Ba3SiO5 (P-43m) by PBEsol -> average volume per atom 18.0 Å³ per atom; vs observed: Ba3SiO5 (I4/mcm): volume 16.62 Å³/atom (diffraction)
TaNi2 (P6/mmm), with the lattice vectors of MoNi2 by HSE06 -> calculated E_g 0.00 eV
GaIn2BP4 (Pm) by PET-OMat-S (machine-learned potential) -> average volume per atom 20.6 Å³ per atom
ZrSnO4 (I4_1/a) by r²SCAN -> formation energy -2.73 eV atom⁻¹
MgCu2SnSe3Te (Cm) by r2SCAN+D3(BJ) -> calculated min. direct gap 0.213 eV
MgAl2SnO6 (R3) by PBEsol -> conduction-band effective mass 0.36 m_0
TaZr2Si3C6 (P3m1) by r²SCAN -> formation energy -0.11 eV atom⁻¹
In2BiSe (R-3m) by MS-B86bl -> average DOS within approximately ±0.2 eV of the Fermi level 0.393 states/eV per atom, average v_F 8.978 10⁵ m/s